First-principles data

At the r2SCAN meta-GGA level, BiTe in Fm-3m, cubic (remark: without LO-TO splitting) shows a top optical phonon of 96 cm⁻¹. Experimentally, BiTe (P-3m1) has a highest zone-centre phonon of 128 cm⁻¹ (film, Raman at room temperature). According to r2SCAN+D3(BJ), KRbAl2S4 in Pm, monoclinic (remark: doubtful: it relaxed to a cell whose proportions differ from the given one's by over 8%; without LO-TO splitting) has a top optical phonon of 541 cm⁻¹.